RPBE gives beta-cristobalite-like carbon dioxide a volume of 8 Å3/atom. Measurements on CO2 (Pa-3) find a volume of 14.82 Å³/atom (150 K, diffraction).
PBEsol predicts that B2NAs (P-4m2) (-1% biaxial strain in the (001) plane) has a volume of 9 Å3/atom.
PBEsol gives I₄Li₃Rb (Pm3̄m, no. 221) a volume of 34 Å3/atom.
GFN1-xTB (tight binding) predicts that BN (boron nitride) (P6̄m2, no. 187) (started as P-6m2) has a volume of 9 Å3/atom. In the lab, BN (F-43m) shows a volume of 5.91 Å³/atom (diffraction).